Computed values

At the SOGGA level, Na2NbBr4I2 in I4/mmm, tetragonal shows a density of states within about 0.2 eV of the Fermi level of 0.798 states/eV per atom. According to GGA-PBEsol, Rb2NaZnF6 in I4/mmm (on the lattice of K2NaZnF6) has an elastic Debye temperature of 329.3 K. At the PET-OMAD-S (machine-learned potential) level, In2HfSiO7 in Cm, monoclinic (+0.8% uniaxial strain along [001]) shows an energy relative to the unstrained cell of 0.250 meV/atom and a uniaxial stress, positive in tension of 0.781 GPa. According to PET-OMat-S (machine-learned potential), Cd2Hg2SSe2Te in Amm2, orthorhombic has a bulk modulus of 41 GPa. According to GGA-PBEsol, Sn2Te2Se in Cmc21 has a volume of 29.1 Å³/atom. According to GGA-PBEsol, Ni3Sn4 in C2/m, monoclinic (-2.4% uniaxial strain along [100]) has an energy relative to the unstrained cell of 5.106 meV/atom and a uniaxial stress, positive in tension of -3.820 GPa. According to HSE, monoclinic Cu2SiS3 in Cc, monoclinic (+1.8% shear strain between [100] and [010]) has a theoretical band gap of 2.51 eV. As measured, unstrained Cu2SiS3 (Cc) has a band gap of 2.56 eV (powder). According to PET-OMAD-S (machine-learned potential), Ta2WMoN4 in P3m1, trigonal (at 2 GPa) has a volume of 10.2 Å³/atom. According to GGA-PBEsol, CrCuPd6 in P4/mmm, tetragonal (remark: not the ground state) has a magnetic moment of 0.31 μB/atom. At the HSE06@PBE level, stannic oxide in I4/m, tetragonal (+1.12% shear strain between [100] and [001]) shows a theoretical band gap of 3.60 eV. Measurements on unstrained SnO2 (P42/mnm) find a band gap of 3.6 eV (bulk). At the DFT-LDA level, SnTe2 in P-3m1 shows a formation energy of -0.13 eV/atom. At the MACE-MPA-0 (machine-learned potential) level, NbCd3 in Pm-3m, cubic shows a shear modulus (Hill average) of 53.17 GPa, a Young's modulus (Hill average) of 136.0 GPa, an elastic constant C11 of 141.2 GPa, an elastic constant C12 of 83.24 GPa, an elastic constant C44 of 79.78 GPa and a Poisson's ratio (Hill average) of 0.279. At the HSE level, Mn2Ni2Au in P4/mbm, tetragonal shows a magnetic moment of 1.82 μB/atom. At the HSE level, Ti2TaRu in Ama2 (remark: doubtful: it includes the strain energy of another functional's geometry) shows a formation energy of -0.32 eV/atom. According to GGA-PBEsol, CrPt4 in P-1, triclinic has a formation energy of -0.15 eV/atom. At the LAK level, MoTiSiC3 in P3m1, trigonal shows a volume of 12.4 Å³/atom. At the MACE-MPA-0 (machine-learned potential) level, Ru4Ni2Pd3 in Immm shows a bulk modulus of 204 GPa. According to SCAN+rVV10, C2Cl4N3P in Cmcm, orthorhombic (+1% biaxial strain in the (001) plane) (remark: doubtful) has an electron effective mass of 5.16 m_e. At the r²SCAN level, ordered Ga0.4Sc0.6N in C2/m, monoclinic shows a lattice constant a of 9.735 Å, a lattice constant b of 4.463 Å, a lattice constant c of 6.836 Å, a density of 5.321 g/cm³, a mean distance to the nearest neighbour of 2.122 Å and a β of the conventional cell of 133.7 °. According to rVV10, C18H16N2S4 in P-1 has a formation energy of -0.05 eV/atom. According to HSE, BaCaAg2As2 in P-3m1, trigonal (-1.5% uniaxial strain along [11-20]) has a theoretical band gap of 0.49 eV. According to GGA-PBEsol, Ni5Li2Sn in I4/mmm (remark: without LO-TO splitting) has a highest zone-center phonon of 505 cm-1. At the GGA-PBEsol level, CsNa2P in R-3m shows a bulk modulus of 14 GPa. According to GGA-PBEsol, PbInAlF6 in P312, trigonal has a theoretical smallest direct gap of 3.585 eV. At the PET-OMAD-S (machine-learned potential) level, Ag7In in Pmmm, orthorhombic shows a shear modulus (Hill average) of 34.24 GPa, a Young's modulus (Hill average) of 92.65 GPa, a Poisson's ratio (Hill average) of 0.353, a longitudinal speed of sound in a polycrystal of 3.792 km/s, a transverse speed of sound in a polycrystal of 1.808 km/s and an elastic Debye temperature of 234.3 K. At the SOGGA level, Ag2CdS2 in P21/c shows a volume of 19.2 Å³/atom. According to GGA-PBEsol, Mn2PtPd in Pmmm (remark: not the ground state) has a lowest optical phonon at the zone centre (negative if imaginary) of 111.8 cm⁻¹. According to HSE, CuPdAu2In in P3m1 has a theoretical band gap of 0.00 eV. According to HSE, KHCl2 in I4/mcm, tetragonal has a theoretical smallest direct gap of 7.051 eV and a hole mass (harmonic mean over directions) of 1.336 m_e. According to HSE, Ca2PdIr3Ge2P2 in C2 (remark: doubtful: it includes the strain energy of another functional's geometry) has a formation energy of -0.85 eV/atom. According to GGA-PBEsol, BiAsSe in Pnma, orthorhombic has a formation energy of -0.15 eV/atom. According to HSEsol, Ge5Si10C in P3m1, trigonal has a density of states within about 0.4 eV of the Fermi level of 0.030 states/eV per atom.